MACE-MPA-0 (machine-learned potential) run on Co3Pd2Fe3 (P3m1) finished: V/N = 13 Å3/atom
SCAN run on AuSbO₂ (R3̄m), -3% equibiaxial strain in (0001) finished: V/N = 17 Å3/atom
PET-OMAD-S (machine-learned potential) run on HfZrB (P2₁/m), ordered, space group P21/m, 54% unlike pairs finished: V/N = 16 Å3/atom
r2SCAN run on NbZr₂SiC₄ (P3m1) finished: V/N = 14 Å3/atom
HSE06 run on HfAuB4 (P6/mmm) finished: V/N = 10 Å3/atom
r2SCAN run on TiFeNiZn (F-43m) finished: V/N = 12 Å3/atom
r2SCAN run on LaMgBi₂ (I4/mmm) finished: V/N = 30 Å3/atom
PET-OMAD-S (machine-learned potential) run on Cu₅Zn₄Tl (P4/mmm) finished: V/N = 13 Å3/atom
LAK run on 1T-palladium diselenide, +2% [11̄00] uniaxial strain (remark: doubtful: it relaxed to a cell whose proportions differ from the given one's by over 8%) finished: V/N = 23 Å3/atom; vs measured: unstrained PdSe2 (Pbca): volume = 21.20 Å³/atom (diffraction)
r2SCAN run on SrPt₂B₂ (Fddd) finished: V/N = 16 Å3/atom
PET-OMat-S+D3(BJ) (machine-learned potential) run on Na₂AuCoO₄ (Pm), at a pressure of 2 GPa finished: V/N = 13 Å3/atom
r2SCAN run on Sb₃Al₂P₃As₂ (R3m) finished: V/N = 28 Å3/atom
PBEsol run on SrPdBr₆ (R3̄), -1% [11̄00] uniaxial strain finished: V/N = 29 Å3/atom
rev-vdW-DF2 run on GeSb₆S₁₀ (R3̄m), -3% equibiaxial strain in (0001) finished: V/N = 23 Å3/atom
r2SCAN run on PrAg7O12 (Im-3) finished: V/N = 12 Å3/atom
PET-MAD-S 1.6 (machine-learned potential) run on MgSn₂CdTe₄ (P2/m) finished: V/N = 30 Å3/atom